Calculated properties

Crystal & Symmetry & Case & Theory & Remark & Result & experiment \\
\hline
NaHgNiF6 & P-31c & - & PBE+U & - & formation energy -2.10 eV/atom & - \\
ZrNb2Mo3N6 & P3m1 & - & PET-OMAD-S (machine-learned potential) & - & bulk modulus 304 GPa & - \\
BN & - & ultrathin sheet & DFT (PBEsol) & - & mean in-plane Young's modulus of the sheet 277.0 N/m & - \\
MnCoNiAl & P4mm & under +0.75% shear between [110] and [001] & DFT (PBEsol) & - & net magnetic moment 1.13 μB/atom & unstrained MnCoNiAl (alloy, Pm-3m): saturation moment per atom 1.225 μB (magnetometry) \\
ScTiGa2O6 & R3 & cell parameters taken from ScAlGa2O6 & DFT (PBE) & - & net magnetic moment 0.10 μB/atom & - \\
Zn6AlBi & R-3m & - & DFT (PBE) & doubtful & lattice constant c 27.52 Å & - \\
PdCoSi2 & P4/mmm & - & r2SCAN meta-GGA & doubtful: it includes the strain energy of another functional's geometry & formation energy -0.20 eV/atom & - \\
In3GaN4 & Cm & - & MACE-MPA-0 (machine-learned potential) & - & volume 14.9 Å³/atom & - \\